Q: What does GGA-PBEsol give for CoPtFe6 in P-6m2 (remark: not the ground state)?
A: The volume is 11.9 Å³ per atom.

Q: What does PET-OMat-S (machine-learned potential) give for Rh$_{3}$Cu$_{7}$ in Cm?
A: The shear modulus (Hill average) is 58.64 GPa, the Young's modulus (Hill average) is 157.3 GPa, the Poisson's ratio (Hill average) is 0.342, the longitudinal speed of sound in a polycrystal is 4.965 km/s, the transverse speed of sound in a polycrystal is 2.434 km/s and the elastic Debye temperature is 349.4 K.

Task: estimate the LAK result for CaBi2O6 in P-31m.
Answer: calculated smallest direct gap 1.513 eV

Task: estimate the HSE03 result for TaMoCr$_{2}$C$_{2}$ in Pm.
Answer: density of states within about 0.2 eV of the Fermi level 0.574 states/eV per atom

Q: What does GGA-PBEsol give for ZrMnGe in I4/mmm?
A: The volume is 15.9 Å³ per atom.

Task: estimate the PET-OMat-S (machine-learned potential) result for Pb$_{3}$SnSeTe$_{2}$S in Fmm2.
Answer: highest zone-centre vibration of the computed cell 178.0 cm⁻¹

Q: What does MACE-MPA-0 (machine-learned potential) give for ordered CdS$_{0.5}$Se$_{0.5}$ in Pmmn?
A: The volume is 22.3 Å³ per atom.

Q: What does r²SCAN give for BeCd$_{2}$SeTe$_{2}$ in Imm2 (remark: doubtful)?
A: The hole mass (harmonic mean over directions) is 0.283 m_e.

Task: estimate the r²SCAN+SOC result for NbIr$_{3}$Ga$_{2}$ in P4/mmm (P = 5 GPa).
Answer: calculated band gap 0.00 eV

Task: estimate the MACE-MPA-0 (machine-learned potential) result for Sn$_{2}$Cd$_{3}$S$_{3}$Se$_{2}$ in Imm2.
Answer: lowest optical phonon at the zone centre (negative if imaginary) -39.08 cm⁻¹

Task: estimate the GGA-PBEsol result for Be4FeSi in F-43m.
Answer: volume 8.3 Å³ per atom

Q: What does MACE-MPA-0 (machine-learned potential) give for Ta3Nb4Co6 in R-3m (-1.5% biaxial strain in the (0001) plane)?
A: The energy relative to the unstrained cell is 7.969 meV/atom and the mean in-plane stress, positive in tension is -5.965 GPa.

Q: What does AM05 give for BaWSe3 in Pm-3m?
A: The volume is 24.8 Å³ per atom.

Task: estimate the HSE06+BSE result for MgTa2O6 in P42/mnm (+3% uniaxial strain along [110]).
Answer: refractive index at 589 nm with excitons 2.318
In the lab, unstrained MgTa2O6 (P42/mnm) shows a refractive index of 2.18 (along c, direct focusing in a polarizing microscope).

Q: What does SOGGA11-X give for CS$_{2}$ in Pa$\bar{3}$ (-1.6% biaxial strain parallel to (001))?
A: The calculated band gap is 6.03 eV.

Q: What does r²SCAN+SOC give for ordered Hf$_{0.5}$Zr$_{1.5}$MoSi$_{2}$ in Amm2 (-1% biaxial strain parallel to (001))?
A: The calculated band gap is 0.00 eV.